Calculated properties

When chalcopyrite copper indium selenide is calculated with r2SCAN meta-GGA, the lattice constant a is 5.804 Å, the lattice constant c is 11.67 Å, the density is 5.681 g/cm³, the mean distance to the nearest neighbour is 2.472 Å and the mean distance from In to its 4 nearest neighbours is 2.621 Å. In experiments on CuInSe2 (I-42d), a = 5.773, c = 11.55 Å (chalcopyrite, 300 K) and the density is 5.77 g/cm³ (chalcopyrite). When TiNiCuAl in F-43m (ε_biax = +1% in the (001) plane, all other strains zero) is calculated with HSE06 hybrid DFT (remark: without LO-TO splitting), the top optical phonon is 303 cm-1. When ScNi2Si in P6_3/mmc is calculated with PET-OMat-S (machine-learned potential), the energy of formation is -0.73 eV/atom. We ran DFT-LDA on Cd3Cu in Pmm2 (in the unit cell of Ag3Cu) and found that its density of states within about 0.2 eV of the Fermi level is 0.214 states/eV per atom, its Drude plasma energy (mean over directions) is 8.723 eV and its resistivity times mean free path, ρλ (mean over directions) is 9.630 10⁻¹⁶ Ω m². When BaMgAg2V2O8 in P-3 (+2.25% uniaxial strain along [1-100]) is calculated with PET-OMAD-S (machine-learned potential), the energy relative to the unstrained cell is 1.859 meV/atom and the uniaxial stress, positive in tension is 1.996 GPa. When NbVFe in Imma is calculated with HSE06 hybrid DFT, the lowest optical phonon at the zone centre (negative if imaginary) is 82.96 cm⁻¹. When MgTeSe4 in P2/c is calculated with PET-OMat-S (machine-learned potential) (remark: without LO-TO splitting), the top optical phonon is 261 cm-1. When FeSi-type ruthenium monosilicide (under biaxial strain of +2.25% in the (001) plane) is calculated with DFT (PBEsol) (remark: doubtful: the gap is so narrow that the bands may be crossed or inverted), the computed band gap is 0.04 eV. Measurements on unstrained RuSi (P213) find a band gap of 0.31 eV (activated resistivity).